Simulation summary

[PBEsol+D3(BJ)] CdTe₃Zn₂ (space group Cmc2₁, No. 36): direction-averaged hole mass m_h (harmonic mean) = 0.194 mₑ
[LDA] Ba₂O₆TiZr (space group Fm3̄m, No. 225), +1% biaxial strain in the (001) plane: direction-averaged hole mass m_h (harmonic mean) = 1.138 mₑ, E(ε) − E(0) = 3.126 meV/atom, average in-plane stress (tensile positive) = 3.701 GPa
[PBE] LiNbO3-type LiO₃Ta (remark: doubtful): direction-averaged hole mass m_h (harmonic mean) = 1.960 mₑ
[LDA] GaInN₈Y₆ (space group C2/m, No. 12), +1.6% uniaxial strain along [010], other dimensions held: direction-averaged hole mass m_h (harmonic mean) = 0.767 mₑ, E(ε) − E(0) = 3.213 meV/atom, σ_uniaxial (tensile > 0) = 5.001 GPa
[TASK] BaCaO₆Ti₂ (space group Amm2, No. 38), -1% biaxial strain in the (001) plane: direction-averaged hole mass m_h (harmonic mean) = 1.384 mₑ
[LDA] Ge₂KO₃Rb (space group R3̄m, No. 166): direction-averaged hole mass m_h (harmonic mean) = 0.217 mₑ
[GLLB-SC] MgCd2ZnTe4 (space group Cm), +1.5% shear strain between [100] and [010]: direction-averaged hole mass m_h (harmonic mean) = 0.287 mₑ
[LDA] Ge5SSeTe3 (space group Cm), +1% uniaxial strain along [010] (remark: doubtful): direction-averaged hole mass m_h (harmonic mean) = 0.126 mₑ
[PBEsol] HfO₈Zr₃ (space group Amm2, No. 38), +1.5% uniaxial strain along [100] (remark: doubtful): direction-averaged hole mass m_h (harmonic mean) = 1.528 mₑ
[revPBE] Ba3SrNb2O9 (space group P63/mmc), at 4 GPa: direction-averaged hole mass m_h (harmonic mean) = 2.554 mₑ
[mBJ] InO₈Si₂V (space group I4̄m2, No. 119): direction-averaged hole mass m_h (harmonic mean) = 2.539 mₑ
[PBE+D3(BJ)] STeW (space group Cm, No. 8), -2.4% uniaxial strain along [100], other dimensions held: direction-averaged hole mass m_h (harmonic mean) = 0.970 mₑ, E(ε) − E(0) = 2.067 meV/atom, σ_uniaxial (tensile > 0) = -1.370 GPa
[optB88-vdW] AlGaO₆Sc₂ (space group P6̄m2, No. 187): direction-averaged hole mass m_h (harmonic mean) = 1.181 mₑ
[r2SCAN] Au₃S₂TaTe₂ (space group Cmm2, No. 35), -2.4% biaxial strain in the (010) plane: direction-averaged hole mass m_h (harmonic mean) = 0.323 mₑ, E(ε) − E(0) = 7.976 meV/atom, average in-plane stress (tensile positive) = -1.975 GPa
[GLLB-SC] AlO₆Pb₂Ta (space group P4/mmm, No. 123), -1% biaxial strain in the (001) plane (remark: doubtful): direction-averaged hole mass m_h (harmonic mean) = 0.682 mₑ
[LDA] HfS₆SnZr (space group P3m1, No. 156), +2% biaxial strain in the (0001) plane, other dimensions held: direction-averaged hole mass m_h (harmonic mean) = 0.612 mₑ
[LDA] Cd5S3SeTe (space group Imm2): direction-averaged hole mass m_h (harmonic mean) = 0.153 mₑ
[r2SCAN] Al₂BGa₂P₅ (space group R3m, No. 160), -1.5% uniaxial strain along [11-20]: direction-averaged hole mass m_h (harmonic mean) = 0.295 mₑ
[PBEsol] BNaS₂ (space group P2₁/c, No. 14), +2.25% biaxial strain in the (001) plane: direction-averaged hole mass m_h (harmonic mean) = 0.747 mₑ, E(ε) − E(0) = 2.604 meV/atom, average in-plane stress (tensile positive) = 0.844 GPa
[PBE+D3(BJ)] MoS₂Se₂W (space group Cm, No. 8), +3.6% uniaxial strain along [001], other dimensions held: direction-averaged hole mass m_h (harmonic mean) = 0.704 mₑ, E(ε) − E(0) = 14.38 meV/atom, σ_uniaxial (tensile > 0) = 6.875 GPa
[MS2] ZrGeO4 (space group Cmmm): direction-averaged hole mass m_h (harmonic mean) = 1.742 mₑ
[r2SCAN] Br₃Cl₃Cs₂Pb₂ (space group P4̄m2, No. 115), at 1 GPa: direction-averaged hole mass m_h (harmonic mean) = 0.172 mₑ
[r2SCAN] Ge₄S₃Se₅ (space group C2, No. 5), +1% biaxial strain in the (001) plane: direction-averaged hole mass m_h (harmonic mean) = 1.690 mₑ
[PBE] Hg₃MgS₆Zn₂ (space group P3m1, No. 156): direction-averaged hole mass m_h (harmonic mean) = 0.209 mₑ, Voigt–Reuss–Hill shear modulus = 19.29 GPa, E_Hill = 51.88 GPa, elastic tensor component C11 = 78.86 GPa, elastic tensor component C12 = 44.08 GPa
[r2SCAN] Mg2SnGeO6 (space group R3): direction-averaged hole mass m_h (harmonic mean) = 2.284 mₑ
[PBE+D3] AlCl3 (space group C2/m): direction-averaged hole mass m_h (harmonic mean) = 1.589 mₑ
[PBE+D3(BJ)] 3R-MoS₂, +1.5% shear strain between [0001] and [11-20]: direction-averaged hole mass m_h (harmonic mean) = 0.685 mₑ, E(ε) − E(0) = 0.276 meV/atom, shear stress = 0.344 GPa [observed: unstrained MoS2 (2H, P63/mmc): hole mass 0.8 m_e (in the basal plane, 20 K, ARPES)]
[PW91] Al₂GaN₄Sc (space group Pm, No. 6), +1.8% shear strain between [001] and [010] (remark: doubtful): direction-averaged hole mass m_h (harmonic mean) = 1.642 mₑ
[PBEsol] O₂Sc₂Se (space group I4/mmm, No. 139), at 15 GPa: direction-averaged hole mass m_h (harmonic mean) = 0.440 mₑ
[PBEsol] Mo₃S₃Te₅W (space group Pm, No. 6), +1.6% biaxial strain in the (001) plane: direction-averaged hole mass m_h (harmonic mean) = 1.286 mₑ
[GLLB-SC] Cd₂S₂SeZn (space group P3m1, No. 156), +2.25% biaxial strain in the (0001) plane: direction-averaged hole mass m_h (harmonic mean) = 0.427 mₑ
[LDA] beta-Cu2HgI4 (space group I-42m) (remark: doubtful: the gap is so narrow that the bands may be inverted): direction-averaged hole mass m_h (harmonic mean) = 0.308 mₑ